Computed values

compound; symmetry; system; functional; remark; result; experiment
Mg2NiIn8; P4/mmm; (113) surface, no spin; r²SCAN; -; surface energy 0.5 J/m²; -
orthorhombic Fe₂GaB₂; Cmmm, orthorhombic; -; a learned potential, on slabs that it relaxed and DFT didn't; -; "area-weighted surface energy of the Wulff shape (MLIP-relaxed slabs, no DFT relaxation) 2.04 J/m²; area fraction of the dominant facet family in the Wulff shape (MLIP-relaxed slabs, no DFT relaxation) 36 %; flatness of the Wulff construction from slabs optimized with a machine-learned interatomic potential and not with DFT 1.06; elongation of the Wulff polyhedron based on surface slabs relaxed by a machine-learned force field instead of DFT 1.15; equilibrium morphology sphericity (slabs optimised by ML potential, not by DFT) 0.94"; -
triclinic Cs₁₂As₄Se₁₁; P1, triclinic; -; HSE06+D3; -; net magnetic moment μ 0.0 μ_B/atom; -
triclinic Zr₂VW₂ReO₁₆; P1, triclinic; -; r2SCAN+rVV10; -; volume 13 A^3/atom; -
orthorhombic strontium zincate (SrZnO₂); Pnma, orthorhombic; -; HSEsol; -; "calculated Eg (direct) 3.92 eV; calculated density 5.75 g cm⁻³; ΔE vs. competing phases -10 meV atom⁻¹"; SrZnO2 (Pnma): band gap = 3.95 eV (nanostructure, optical absorption edge)
pyroxmangite (manganese(II) metasilicate); P-1, triclinic; -; r2SCAN+U; the magnetic order is undecided; "largest atomic magnetic moment 4.26 μB; saturation magnetization 0.00 T; E(lowest non-FM order) − E(FM) -7 meV per magnetic atom"; -
orthorhombic TlCuO₂; Cmcm, orthorhombic; -; HSE; -; "calculated Eg (direct) 1.73 eV; calculated electronic band gap Eg with SOC included 1.23 eV"; -
monoclinic MoTeO₆; Pc, monoclinic; -; r²SCAN; -; bulk modulus B 84 GPa; -
rhombohedral Ag₄CrSn₃Te₈; R-3m, rhombohedral; -; r²SCAN; -; volume 27 A^3/atom; -
cubic iron monosilicide (FeSi); Pm-3m, cubic; -; GGA-PBEsol; -; bulk modulus B 262 GPa; bulk modulus = 225 GPa (powder, experimental equation of state to 67 GPa)
orthorhombic CaY₃MgInSe₈(010); Pmc2₁, orthorhombic; -; r2SCAN+rVV10; -; surface energy 0.7 J/m²; -
Zn3CoSe4; P-4m2; (100) surface; r²SCAN; -; surface energy 0.5 J/m²; -
monoclinic MgZrNi₃ZnSb₃; Cm, monoclinic; compare: mixture; GGA-PBEsol; -; "V0 (PBEsol) 17.98 A^3/atom; energy of formation ΔEf (GGA-PBEsol) -0.482 eV atom⁻¹"; -
NaBi4ReO10; P-1; -; HSE; -; net magnetic moment μ 0.0 μ_B/atom; -
Pb2YSbO6; P21/c; -; G₀W₀@r2SCAN (with r2SCAN's spin-orbit coupling added); -; "calculated min. direct gap (G0W0, incl. SOC) 3.98 eV; calculated difference between the direct and fundamental band gaps (G0W0+SOC) 0.03 eV"; -
tetragonal Pt₂ZnAl; P4/mmm, tetragonal; -; r2SCAN+rVV10; -; volume 14 A^3/atom; -
hexagonal B₃S₃Cl₃(10-12); P6₃/m, hexagonal; -; r2SCAN+rVV10; -; surface energy 0.1 J/m²; -
Zn3Rh2GeO8; C2/m; -; HSE; -; calculated energy band gap 2.8 eV; -
tetragonal Hf₃Ni₄Sb₄; I-42m, tetragonal; -; r²SCAN; -; "calculated density 9.59 g cm⁻³; ΔE vs. competing phases -99 meV atom⁻¹; cohesive energy 5.02 eV atom⁻¹"; -
tetragonal BaTa₁₀W₁₂As₄; P4/mmm, tetragonal; -; r2SCAN+rVV10; -; volume 18 A^3/atom; -
rhombohedral Na₂TlInSeS₃; R3m, rhombohedral; -; r²SCAN; -; calculated energy band gap 0.7 eV; -
Y2Zr4C3N3; P3m1; -; r²SCAN; -; bulk modulus B 211 GPa; -
orthorhombic YBiO₄; Cmmm, orthorhombic; -; r2SCAN+rVV10; -; net magnetic moment μ 0.0 μ_B/atom; -
NaZnIn2(PO4)3; C2/c; -; r²SCAN; -; formation energy from the elements -2.3 eV atom⁻¹; -